First-principles data

| Crystal | Space group | Theory | Remark | Result | observed |
|---|---|---|---|---|---|
| Co-Ir-Ga compound Co3IrGa12 | Amm2 | MACE-MPA-0 (machine-learned potential) | - | polycrystalline shear modulus in the Voigt-Reuss-Hill approximation 51.23 GPa; VRH Young's modulus 131.6 GPa; highest Γ-point phonon frequency of the simulation cell 285.8 cm⁻¹; ΔH_mix relative to IrGa3 (P42/mnm) and CoGa3 (P42/mnm) 0.861 meV/atom; Poisson's ratio ν_H in the Hill approximation 0.285; polycrystalline longitudinal elastic wave velocity v_l 4.702 km s⁻¹ | - |
| Sn3PbSSe2Te | Pmmm | DFT-LDA | doubtful | polycrystalline shear modulus in the Voigt-Reuss-Hill approximation 28.11 GPa; VRH Young's modulus 72.62 GPa; Poisson's ratio ν_H in the Hill approximation 0.292; polycrystalline longitudinal elastic wave velocity v_l 3.717 km s⁻¹; shear sound speed (polycrystalline) 2.015 km s⁻¹; Debye temperature (elastic) 224.8 K | - |
| MgSiAsP | I212121 | PET-OMat-S (machine-learned potential) | - | polycrystalline shear modulus in the Voigt-Reuss-Hill approximation 30.95 GPa; VRH Young's modulus 79.94 GPa; highest Γ-point phonon frequency of the simulation cell 445.2 cm⁻¹; ΔH_mix relative to MgSiP2 (I-42d) and MgSiAs2 (I-42d) 4.736 meV/atom; Poisson's ratio ν_H in the Hill approximation 0.292; polycrystalline longitudinal elastic wave velocity v_l 6.011 km s⁻¹ | - |
| Mo2WO9 (molybdenum tungsten oxide) | Cmmm | DFT (PBE) | - | polycrystalline shear modulus in the Voigt-Reuss-Hill approximation 105.7 GPa; VRH Young's modulus 261.7 GPa; highest Γ-point phonon frequency of the simulation cell 903.3 cm⁻¹; Poisson's ratio ν_H in the Hill approximation 0.238; polycrystalline longitudinal elastic wave velocity v_l 8.067 km s⁻¹; shear sound speed (polycrystalline) 4.733 km s⁻¹ | - |
| Co6NiPtSi8 (cobalt nickel platinum silicide) | R3 | MACE-MPA-0 (machine-learned potential) | - | polycrystalline shear modulus in the Voigt-Reuss-Hill approximation 95.23 GPa; VRH Young's modulus 250.9 GPa; elastic stiffness c11 357.9 GPa; elastic stiffness c12 164.5 GPa; elastic stiffness c13 161.8 GPa; elastic stiffness c33 372.1 GPa | - |
| Ge4SnSiN8 | R3m | PET-MAD-S 1.6 (machine-learned potential) | - | polycrystalline shear modulus in the Voigt-Reuss-Hill approximation 168.8 GPa; VRH Young's modulus 408.9 GPa; elastic stiffness c11 488.7 GPa; elastic stiffness c12 128.1 GPa; elastic stiffness c13 92.31 GPa; elastic stiffness c33 523.5 GPa | - |
| GeCSi10 | Cm | GFN1-xTB (tight binding) | - | polycrystalline shear modulus in the Voigt-Reuss-Hill approximation 46.53 GPa; VRH Young's modulus 118.5 GPa; highest Γ-point phonon frequency of the simulation cell 570.3 cm⁻¹; ΔH_mix relative to GeSi5 (C2/m) and CSi5 (C2/m) 3.561 meV/atom; Poisson's ratio ν_H in the Hill approximation 0.274; Vickers hardness (empirical model) 7.027 GPa | - |
| SnZn2GeO6 | C2/m | DFT (PBEsol) | - | polycrystalline shear modulus in the Voigt-Reuss-Hill approximation 69.72 GPa; VRH Young's modulus 176.8 GPa; highest Γ-point phonon frequency of the simulation cell 727.1 cm⁻¹; ΔH_mix relative to ZnSnO3 (C2/m) and ZnGeO3 (C2/m) 7.057 meV/atom; Poisson's ratio ν_H in the Hill approximation 0.268; polycrystalline longitudinal elastic wave velocity v_l 6.030 km s⁻¹ | - |
| Co-Pd compound Co3Pd2 | I4/mmm | MACE-MPA-0 (machine-learned potential) | - | polycrystalline shear modulus in the Voigt-Reuss-Hill approximation 84.58 GPa; VRH Young's modulus 218.2 GPa; elastic stiffness c11 303.5 GPa; elastic stiffness c12 66.23 GPa; elastic stiffness c13 144.2 GPa; elastic stiffness c33 242.8 GPa | - |
| Ge4STe3 | Cm | PET-MAD-S 1.6 (machine-learned potential) | - | polycrystalline shear modulus in the Voigt-Reuss-Hill approximation 21.10 GPa; VRH Young's modulus 51.53 GPa; Poisson's ratio ν_H in the Hill approximation 0.221 | - |
| Zn2STe | P3m1 | Stillinger-Weber (force field) | - | polycrystalline shear modulus in the Voigt-Reuss-Hill approximation 36.46 GPa; VRH Young's modulus 96.98 GPa; elastic stiffness c11 173.4 GPa; elastic stiffness c12 87.76 GPa; elastic stiffness c13 58.42 GPa; elastic stiffness c33 123.1 GPa | - |
| Bi2InSbS6 | Cm | PET-OMat-S+D3(BJ) (machine-learned potential) | - | polycrystalline shear modulus in the Voigt-Reuss-Hill approximation 16.84 GPa; VRH Young's modulus 42.65 GPa; highest Γ-point phonon frequency of the simulation cell 320.2 cm⁻¹; Poisson's ratio ν_H in the Hill approximation 0.266 | - |
| BiScSb2Te6 | Cm | PET-OMAD-S+D3(BJ) (machine-learned potential) | - | polycrystalline shear modulus in the Voigt-Reuss-Hill approximation 24.16 GPa; VRH Young's modulus 61.36 GPa; Poisson's ratio ν_H in the Hill approximation 0.270 | - |
| SrPbTi2O6 (strontium lead titanium oxide) | Fm-3m | DFT (PBE) | - | polycrystalline shear modulus in the Voigt-Reuss-Hill approximation 99.03 GPa; VRH Young's modulus 249.0 GPa; highest Γ-point phonon frequency of the simulation cell 781.4 cm⁻¹; Poisson's ratio ν_H in the Hill approximation 0.257; polycrystalline longitudinal elastic wave velocity v_l 6.812 km s⁻¹; shear sound speed (polycrystalline) 3.895 km s⁻¹ | - |
| In4Ga2P3Sb3 | C2 | PET-MAD-S 1.6 (machine-learned potential) | - | polycrystalline shear modulus in the Voigt-Reuss-Hill approximation 29.17 GPa; VRH Young's modulus 74.27 GPa; Poisson's ratio ν_H in the Hill approximation 0.273; Vickers hardness (empirical model) 4.405 GPa; polycrystalline longitudinal elastic wave velocity v_l 4.221 km s⁻¹; shear sound speed (polycrystalline) 2.358 km s⁻¹ | - |
| Cd4SeS3 | P-43m | DFT (PBEsol) | - | polycrystalline shear modulus in the Voigt-Reuss-Hill approximation 17.11 GPa; VRH Young's modulus 46.82 GPa; ΔH_mix relative to CdSe (F-43m) and CdS (F-43m) 4.517 meV/atom; Poisson's ratio ν_H in the Hill approximation 0.368; polycrystalline longitudinal elastic wave velocity v_l 4.028 km s⁻¹; shear sound speed (polycrystalline) 1.839 km s⁻¹ | - |
| AgLiBaGeSe4 | I-4 | r²SCAN+D3(BJ)-ATM | - | polycrystalline shear modulus in the Voigt-Reuss-Hill approximation 17.95 GPa; VRH Young's modulus 46.91 GPa; highest Γ-point phonon frequency of the simulation cell 326.3 cm⁻¹; ΔH_mix relative to BaAg2GeSe4 (I222) and BaLi2GeSe4 (I222) 2.002 meV/atom; Poisson's ratio ν_H in the Hill approximation 0.307; polycrystalline longitudinal elastic wave velocity v_l 3.538 km s⁻¹ | - |
| Na8Tl2ClF7Br2 | Pm | PET-MAD-S 1.6 (machine-learned potential) | - | polycrystalline shear modulus in the Voigt-Reuss-Hill approximation 15.33 GPa; VRH Young's modulus 38.32 GPa; highest Γ-point phonon frequency of the simulation cell 334.0 cm⁻¹; Poisson's ratio ν_H in the Hill approximation 0.250; polycrystalline longitudinal elastic wave velocity v_l 3.286 km s⁻¹; shear sound speed (polycrystalline) 1.897 km s⁻¹ | - |
| KRbNiO2 (potassium rubidium nickel oxide) | Cmcm | DFT (PBE) | - | polycrystalline shear modulus in the Voigt-Reuss-Hill approximation 12.68 GPa; VRH Young's modulus 32.62 GPa; highest Γ-point phonon frequency of the simulation cell 807.1 cm⁻¹; largest local magnetic moment (spin contribution) 1.182 Bohr magnetons; ΔH_mix relative to Rb2NiO2 (I4/mmm) and K2NiO2 (I4/mmm) 6.246 meV/atom; Poisson's ratio ν_H in the Hill approximation 0.286 | - |
| SiGeC2 | P-4m2 | DFT (PBEsol) | - | polycrystalline shear modulus in the Voigt-Reuss-Hill approximation 167.5 GPa; VRH Young's modulus 394.4 GPa; highest Γ-point phonon frequency of the simulation cell 790.8 cm⁻¹; ΔH_mix relative to SiC (F-43m) and GeC (F-43m) 6.702 meV/atom; Poisson's ratio ν_H in the Hill approximation 0.177; polycrystalline longitudinal elastic wave velocity v_l 9.564 km s⁻¹ | - |
| InGaSe2 (indium gallium selenide) | R3m | DFT-LDA | - | polycrystalline shear modulus in the Voigt-Reuss-Hill approximation 16.62 GPa; VRH Young's modulus 42.12 GPa; elastic stiffness c11 84.49 GPa; elastic stiffness c12 24.72 GPa; elastic stiffness c13 13.72 GPa; elastic stiffness c33 32.14 GPa | - |
| CuAu-type GaInP2 | - | GFN1-xTB (tight binding) | - | polycrystalline shear modulus in the Voigt-Reuss-Hill approximation 31.08 GPa; VRH Young's modulus 81.59 GPa; highest Γ-point phonon frequency of the simulation cell 335.1 cm⁻¹; ΔH_mix relative to InP (F-43m) and GaP (F-43m) -126 meV/atom; Poisson's ratio ν_H in the Hill approximation 0.313; polycrystalline longitudinal elastic wave velocity v_l 5.179 km s⁻¹ | - |
| Sn2SiGeO8 | P1 | SevenNet-l3i5 (machine-learned potential) | - | polycrystalline shear modulus in the Voigt-Reuss-Hill approximation 12.94 GPa; VRH Young's modulus 31.68 GPa; highest Γ-point phonon frequency of the simulation cell 999.0 cm⁻¹; ΔH_mix relative to SnSiO4 (C2) and SnGeO4 (C2) 5.433 meV/atom; Poisson's ratio ν_H in the Hill approximation 0.224; polycrystalline longitudinal elastic wave velocity v_l 3.276 km s⁻¹ | - |
| Li4TaNb3O12 (lithium tantalum niobium oxide) | R3 | SevenNet-l3i5+D3(BJ) (machine-learned potential) | - | polycrystalline shear modulus in the Voigt-Reuss-Hill approximation 50.73 GPa; VRH Young's modulus 132.2 GPa; highest Γ-point phonon frequency of the simulation cell 878.6 cm⁻¹; ΔH_mix relative to LiNbO3 (R3c) and LiTaO3 (R3c) 1.541 meV/atom; Poisson's ratio ν_H in the Hill approximation 0.302; polycrystalline longitudinal elastic wave velocity v_l 5.838 km s⁻¹ | - |
| zinc-blende ZnS | - | PBEsol+D3(BJ) | - | polycrystalline shear modulus in the Voigt-Reuss-Hill approximation 38.93 GPa; VRH Young's modulus 103.1 GPa; elastic stiffness c11 129.9 GPa; elastic stiffness c12 81.93 GPa; elastic stiffness c44 53.84 GPa; Poisson's ratio ν_H in the Hill approximation 0.325 | shear modulus 30.9 GPa (isotropic average of measured elastic constants), Young's modulus 87.6 GPa, C11 104.6 GPa (zincblende, 300 K), C12 65 GPa (sphalerite, single crystal, 298 K), C44 44.83 GPa (zinc blende), Poisson's ratio 0.31 (sphalerite, isotropic polycrystal average) |
| Li2MgSnGe2 | R3m | PET-MAD-S 1.6 (machine-learned potential) | - | polycrystalline shear modulus in the Voigt-Reuss-Hill approximation 29.48 GPa; VRH Young's modulus 71.93 GPa; elastic stiffness c11 80.56 GPa; elastic stiffness c12 25.67 GPa; elastic stiffness c13 20.48 GPa; elastic stiffness c33 91.31 GPa | - |
| Cu-Ru compound CuRu3 | Pm-3m | PET-OMat-S (machine-learned potential) | - | polycrystalline shear modulus in the Voigt-Reuss-Hill approximation 91.08 GPa; VRH Young's modulus 243.2 GPa; highest Γ-point phonon frequency of the simulation cell 211.8 cm⁻¹; alloy formation energy referenced to the Fm-3m phases of copper and ruthenium 273.6 meV/atom; Poisson's ratio ν_H in the Hill approximation 0.335; polycrystalline longitudinal elastic wave velocity v_l 5.703 km s⁻¹ | - |
| CaSrC2O6 | R-3 | MACE-MPA-0 (machine-learned potential) | - | polycrystalline shear modulus in the Voigt-Reuss-Hill approximation 26.98 GPa; VRH Young's modulus 71.52 GPa; highest Γ-point phonon frequency of the simulation cell 1397 cm⁻¹; Poisson's ratio ν_H in the Hill approximation 0.325; polycrystalline longitudinal elastic wave velocity v_l 5.882 km s⁻¹; shear sound speed (polycrystalline) 2.992 km s⁻¹ | - |
| HgZnMg2SeTe3 | Aem2 | MACE-MPA-0 (machine-learned potential) | - | polycrystalline shear modulus in the Voigt-Reuss-Hill approximation 14.78 GPa; VRH Young's modulus 39.21 GPa; highest Γ-point phonon frequency of the simulation cell 248.8 cm⁻¹; ΔH_mix relative to Mg2Hg2SeTe3 (Pmm2) and Mg2Zn2SeTe3 (Pmm2) -1.109 meV/atom; Poisson's ratio ν_H in the Hill approximation 0.326; polycrystalline longitudinal elastic wave velocity v_l 3.386 km s⁻¹ | - |
| Ag4Br3Cl | Pm-3m | DFT (PBE) | - | polycrystalline shear modulus in the Voigt-Reuss-Hill approximation 8.32 GPa; VRH Young's modulus 23.32 GPa; ΔH_mix relative to AgBr (Fm-3m) and AgCl (Fm-3m) 3.178 meV/atom; Poisson's ratio ν_H in the Hill approximation 0.402; polycrystalline longitudinal elastic wave velocity v_l 2.895 km s⁻¹; shear sound speed (polycrystalline) 1.171 km s⁻¹ | - |
| MnCoB4 (manganese cobalt boride) | Pmm2 | PET-OMat-S (machine-learned potential) | - | polycrystalline shear modulus in the Voigt-Reuss-Hill approximation 163.2 GPa; VRH Young's modulus 408.9 GPa; Poisson's ratio ν_H in the Hill approximation 0.253; polycrystalline longitudinal elastic wave velocity v_l 9.364 km s⁻¹; shear sound speed (polycrystalline) 5.385 km s⁻¹; Debye temperature (elastic) 900.6 K | - |
| PdNiSi2 (palladium nickel silicide) | Pmn21 | MACE-MPA-0 (machine-learned potential) | - | polycrystalline shear modulus in the Voigt-Reuss-Hill approximation 66.63 GPa; VRH Young's modulus 175.4 GPa | - |